DFT results

compound	symmetry	system	theory	result	lab value
MgVSiO4	Imma	-	r²SCAN+U	density 4.00 g/cm³; energy above competing phases 32 meV/atom	-
rhombohedral WSiP3	R3m	-	HSE	theoretical least direct gap 0.92 eV	-
cubic Ga12MnY4	Im-3m	-	r²SCAN, at 300 K with vibrations	volume at 300 K with vibrations by r2SCAN 18.84 Å³ per atom	-
Ho2Ir	Pnma	(001) surface	r²SCAN	surface energy 1.0 J/m2	-
orthorhombic dititanium trioxide	Pbcn	-	the spin-polarised Bethe-Salpeter equation (on G0W0's levels from HSE06)	energy of the lowest d-d exciton by the Bethe-Salpeter equation 0.33 eV	-
tetragonal V3Zn2Pb2AgO12	I4_1/acd	-	r²SCAN+U	formation energy -1.9 eV/atom	-
SrSn2S3	Imm2	-	r²SCAN+rVV10	theoretical band gap 0.5 eV	-
orthorhombic ZnBe2Po3	Fdd2	temperature: 300	Boltzmann equation in r²SCAN	mean lattice thermal conductivity at 300 K by the Boltzmann equation in r2SCAN 11.07 W/(m K); lattice thermal conductivity in its worst direction at 300 K by the Boltzmann equation in r2SCAN 9.52 W/(m K); ratio of the best direction's lattice thermal conductivity to the worst's at 300 K by the Boltzmann equation in r2SCAN 1.29; mean width of the phonons, as a share of their frequency, at 300 K by the Boltzmann equation in r2SCAN 0.76 %; share of the lattice thermal conductivity that is tunnelling between modes at 300 K by the Boltzmann equation in r2SCAN 2.12 %	-
rhombohedral Al4Zn3BeSb4Te4	R3m	-	r²SCAN+rVV10	volume 28 Å³/atom	-
calcite-type gallium orthoborate	-	temperature: 300, grain: 20	r²SCAN	lattice thermal conductivity in its best direction at 300 K by the Boltzmann equation in r2SCAN 17.53 W/(m K); mean lattice thermal conductivity with one isotope of each element at 300 K by the Boltzmann equation in r2SCAN 17.45 W/(m K); share of the heat-carrying phonons' scattering that is by four-phonon collisions at 300 K by the Boltzmann equation in r2SCAN 2.9 %; free path beyond which half of the heat is carried at 300 K by the Boltzmann equation in r2SCAN 38.8 nm; lattice thermal conductivity along a at 300 K by the Boltzmann equation in r2SCAN 16.91 W/(m K); lattice thermal conductivity along b at 300 K by the Boltzmann equation in r2SCAN 16.91 W/(m K)	-
CdSb2	I4122	-	r²SCAN+rVV10	shear modulus 16 GPa; Young's modulus 41 GPa	-
tetragonal TiGeO4	I-4m2	temperature: 300	HSE	lattice thermal conductivity in its best direction at 300 K by the Boltzmann equation in HSE06 23.84 W/(m K); mean lattice thermal conductivity with one isotope of each element at 300 K by the Boltzmann equation in HSE06 22.11 W/(m K); share of the heat-carrying phonons' scattering that is by four-phonon collisions at 300 K by the Boltzmann equation in HSE06 3.7 %; free path beyond which half of the heat is carried at 300 K by the Boltzmann equation in HSE06 48.8 nm; lattice thermal conductivity along a at 300 K by the Boltzmann equation in HSE06 23.84 W/(m K); lattice thermal conductivity along b at 300 K by the Boltzmann equation in HSE06 23.84 W/(m K)	-
trigonal AgPt2	P-3m1	-	r²SCAN, intrinsic part, bands filled at 300 K	spin Hall conductivity in r2SCAN with the spin along its own flow 184 ħ/e S/cm; spin Hall conductivity in r2SCAN 1291 ħ/e S/cm	-
rhombohedral GaSiSe	R-3m	-	DD-r²SCANH with spin-orbit coupling	theoretical band gap 1.8 eV	-
monoclinic bismuth chromite	C2/c	-	r²SCAN+U	theoretical band gap 2.0 eV	band gap 1.4 eV (monoclinic distorted perovskite, powder, soft X-ray emission and absorption)
monoclinic Sn3HfO8	P2/m	-	r²SCAN	volume 12 Å³/atom	-
orthorhombic CoScB2	Cmcm	spin-orbit: if heavy	r²SCAN	logarithmic mean energy of the phonons that couple 36.6 meV; product of λ and the phonons' mean square energy in r2SCAN, with any correction for spin-orbit coupling 657 meV²	-
orthorhombic zinc germanium diarsenide	Pbam	-	r²SCAN with spin-orbit coupling	inversion energy by r2SCAN (negative if inverted) -0.08 eV	-
monoclinic SnNH3BrCl	Cm	-	rev-vdW-DF2	volume 18 Å³/atom	-
rhombohedral MoWO6(02-21) surface	R3	-	r²SCAN+U	surface energy 0.8 J/m2	-
zinc-blende GeSi	F-43m	temperature: 300, mass of: Si, mass: 72.6	Boltzmann equation in the hybrid HSE06, with Si's mass set to 72.6	share of the lattice thermal conductivity that is tunnelling between modes at 300 K by the Boltzmann equation in HSE06, with one element's mass changed 0.50 %; share of the heat-carrying phonons' scattering that is by four-phonon collisions at 300 K by the Boltzmann equation in HSE06, with one element's mass changed 7.1 %; free path beyond which half of the heat is carried at 300 K by the Boltzmann equation in HSE06, with one element's mass changed 366.0 nm; lattice thermal conductivity along a at 300 K by the Boltzmann equation in HSE06, with one element's mass changed 82.67 W/(m K); lattice thermal conductivity along b at 300 K by the Boltzmann equation in HSE06, with one element's mass changed 82.67 W/(m K); lattice thermal conductivity along c at 300 K by the Boltzmann equation in HSE06, with one element's mass changed 82.67 W/(m K)	-
rhombohedral Cu2SeS	R3m	-	r²SCAN+rVV10	density 5.46 g/cm³; energy above competing phases 10 meV/atom; cohesive energy 3.75 eV/atom; states at Fermi level 0.44 per eV per atom	-
orthorhombic Rb3As9P2	Pbcn	-	an optimally tuned hybrid with spin-orbit coupling	theoretical band gap 2.6 eV	-
monoclinic ZrSi2O6	C2/c	-	r²SCAN	shear modulus 57 GPa; Young's modulus 144 GPa	-